First-principles data

compound  space group  case  theory  remark  result  experimental value
Sr3SbI3  Pm-3m  -  DD-RSH-CAM with spin-orbit coupling  -  theoretical band gap 2.28 eV  -
Rb2NaInI6  Fm-3m  -  r2SCAN+rVV10  -  volume 42.1 Å³ per atom  -
Sb2Te2Se  R3m  -  HSE06+D3  -  volume 29.0 Å³ per atom  Sb2Te2Se (R-3m): volume = 30.32 Å³/atom (302 K, diffraction)
K2PdH4  I4/mmm  -  r2SCAN  -  density 2.42 g/cm³; energy above competing phases -42 meV/atom; cohesive energy 2.52 eV/atom  -
YbNiH3  Pm-3m  -  r2SCAN  -  phonon-limited resistivity at 300 K along the best direction in r2SCAN 5.38 μΩ cm; ratio of the highest to the lowest resistivity by direction in r2SCAN 1; phonon-limited resistivity at 77 K by Ziman's formula in r2SCAN 0.49 μΩ cm; rise of the phonon-limited resistivity with temperature at 300 K in r2SCAN 0.67 % per K; Drude lifetime of the electrons at 300 K in r2SCAN 56.6 fs; plasma energy in r2SCAN 4.01 eV  -
tricalcium uranate  P21/c  -  r2SCAN  -  magnetic moment 0.00 μB per atom  -
HgNb2O6  C2/m  -  r2SCAN  -  theoretical band gap 2.61 eV  -
LiScIn2F6  Fm-3m  -  r2SCAN+rVV10  -  theoretical band gap 3.29 eV  -
Zn(BH4)2  I4122  -  the Bethe-Salpeter equation (on r2SCAN's bands, from G0W0's gap)  -  theoretical photon energy of the first bright exciton (counted from G0W0's gap) 7.04 eV  -
BaAlGe  P63/mmc  -  linear response in PBEsol  -  electron-phonon coupling λ 1.17  -
Ti3NiB4  Pmmm  -  r2SCAN  -  formation energy -0.92 eV per atom  -
RbSb4O6Cl  P6/mmm  -  r2SCAN+rVV10  -  volume 21.9 Å³ per atom  -
Rh2GeAs  Pmn21  -  linear response in r2SCAN  -  electron-phonon coupling λ 0.23  -
CsTaB2O6  Cm  -  at 0 K, r2SCAN  -  largest clamped Pockels coefficient r 58.95 pm/V; clamped n³r in the best direction 348.3 pm/V; largest clamped n³r over the permittivity along the field 10.31 pm/V  -
beta-copper gallium oxide  -  -  r2SCAN+rVV10 with independent particles and HSE06's gap, where absorption reaches 1 per μm  by direct transitions alone, 0.20 eV above the indirect gap  photon energy at which absorption reaches 1 per μm 1.63 eV  -
SrTi(PO4)2  C2/c  -  an independent-particle absorption spectrum (r2SCAN, shifted to HSE06's gap)  -  birefringence at 589 nm 0.079; refractive index at 589 nm 1.82; theoretical height of the onset of absorption above the band gap 0.05 eV  -
MoTeO6  R-3  -  r2SCAN, of the electrons alone, at long wavelengths  -  birefringence 0.087; refractive index 2.530  -
indium monotelluride  C2/m  -  HSE06  -  theoretical least direct gap 1.45 eV  InTe (tetragonal TlSe-type, I4/mcm): band gap = 0.4 eV (77 K, scanning tunnelling spectroscopy)
Na3OCl  Pm-3m  start: r²SCAN  GW (G0W0@r2SCAN)  -  theoretical band gap 4.86 eV  -
CaPdH  P4/mmm  -  r2SCAN with the coupling to phonons  -  Sommerfeld coefficient γ in r2SCAN 2.84 mJ/(mol K²)  -
PtGeSe  P213  -  r2SCAN+rVV10  -  formation energy -0.60 eV per atom  -
Ga4GeS4  I-4  -  r2SCAN  -  volume 22.2 Å³ per atom  -
cubic dicalcium stannide  -  -  r2SCAN  -  volume 35.8 Å³ per atom  -
SrPdS2  P4/mbm  -  r2SCAN  -  density 5.06 g/cm³; energy above competing phases 101 meV/atom  -
Li2Ca(SO4)2  C2/c  -  r2SCAN  -  theoretical least direct gap 6.86 eV  -
CsLiHfZrS5  Cm  -  r2SCAN+rVV10  -  formation energy -1.76 eV per atom  -
Lu2InGa3O9  P63cm  -  r2SCAN  -  density-of-states mass of the electrons 0.32 mₑ; electron mass in the lightest direction 0.32 mₑ; electron mass in the heaviest direction 0.32 mₑ; electrons' distance to the next band at their edge 1.69 eV; density-of-states mass of the holes 4.48 mₑ; hole mass in the lightest direction 3.22 mₑ  -
CsNO3  Pmmn  -  DD-r2SCANH with spin-orbit coupling  -  theoretical band gap 8.02 eV  -
inverse perovskite Sc3AlN  -  -  phonons alone in PBEsol, at 300 K  -  mean free path of electrons at 300 K 9.9 nm  -
Mn3RuN  Pm-3m  -  r2SCAN  -  magnetic moment 0.00 μB per atom  -
CdIn2Te4  I-42m  start: r²SCAN  GW (G0W0@r2SCAN)  -  theoretical band gap 1.58 eV  CdIn2Te4 (I-4): band gap = 1.15 eV (indirect)
CaBiO3  R3  -  r2SCAN+rVV10  -  density 6.67 g/cm³; energy above competing phases 24 meV/atom; cohesive energy 4.72 eV/atom  -